Computed values

PBE gives Ca$_2$In$_2$O$_5$ [Ima2, #46] (-0.5% biaxial strain parallel to (001)) a V/N of 15 Å^3/atom. PBE predicts that C14 TiZn$_2$ [P6$_3$/mmc, #194] has a V/N of 15 Å^3/atom. In experiments on TiZn2 (P63/mmc), the volume is 15.19 Å³/atom (diffraction). PBE+D3(BJ) gives rock salt ZnO [Fm$\bar{3}$m, #225] a V/N of 10 Å^3/atom. As measured, ZnO (P63mc) has a volume of 11.90 Å³/atom (293 K, diffraction). MACE-MPA-0 (machine-learned potential) predicts that K$_3$TaNb$_2$O$_9$ [Cm, #8] has a V/N of 14 Å^3/atom. MACE-MPA-0 (machine-learned potential) predicts that VHf$_2$NbC$_4$ [Pmmm, #47] (-1% biaxial strain parallel to (001)) has a V/N of 11 Å^3/atom. PBEsol gives ordered InP$_{0.5}$As$_{0.5}$ [P$\bar{4}$m2, #115] (+2.4% biaxial strain parallel to (001)) a V/N of 27 Å^3/atom. PBEsol+D4 gives KNa$_2$AgO$_2$ [I4mm, #107] a V/N of 18 Å^3/atom. PET-OMat-S (machine-learned potential) predicts that Cs$_2$TeCl$_3$I$_3$ [R3m, #160] has a V/N of 44 Å^3/atom. PBEsol gives ZnCd$_5$Te$_6$ [P31m, #157] (-2% biaxial strain parallel to (0001)) a V/N of 32 Å^3/atom. LDA gives Nb$_3$MoS$_7$Se [P3m1, #156] (+1% biaxial strain parallel to (0001)) a V/N of 19 Å^3/atom. WC predicts that MgGeN$_2$ [R$\bar{3}$m, #166] has a V/N of 10 Å^3/atom. PET-MAD-S 1.6+D3(BJ) (machine-learned potential) gives Tl$_4$Ga$_4$S$_3$Se$_5$ [P3m1, #156] a V/N of 26 Å^3/atom. PBE+U gives Eu$_3$Co$_3$Sb$_4$ [I$\bar{4}$3d, #220] a V/N of 24 Å^3/atom. PBE predicts that TiTaRuPt [Pmmm, #47] has a V/N of 16 Å^3/atom. PBE predicts that corundum-type In$_2$O$_3$ has a V/N of 13 Å^3/atom. As measured, it has a volume of 12.61 Å³/atom (diffraction). r2SCAN gives FeAu7 [Im-3m] a V/N of 17 Å^3/atom. SevenNet-0 (machine-learned potential) gives MgZrO$_3$ [P4mm, #99] a V/N of 15 Å^3/atom. MACE-MPA-0 (machine-learned potential) gives RuO$_2$ [P4$_2$/mnm, #136] a V/N of 11 Å^3/atom. Experimentally, it has a volume of 10.46 Å³/atom (diffraction). LDA predicts that Li2CdPb [Fm-3m] has a V/N of 18 Å^3/atom. Experiment gives it a volume of 18.71 Å³/atom (diffraction). LDA predicts that fluorite-type CoSi2 [Fm-3m] has a V/N of 12 Å^3/atom. As measured, it has a volume of 12.87 Å³/atom (diffraction). rev-vdW-DF2 gives SnCdS2 [P4mm] a V/N of 24 Å^3/atom. MACE-MPA-0 (machine-learned potential) predicts that FeNiSi$_2$ [P2$_1$, #4] has a V/N of 11 Å^3/atom. SevenNet-0+D3(BJ) (machine-learned potential) gives BaCaHf2O6 [I-42m] (at 3 GPa) a V/N of 13 Å^3/atom. LAK predicts that HfTaC$_2$ [P4/mmm, #123] has a V/N of 12 Å^3/atom.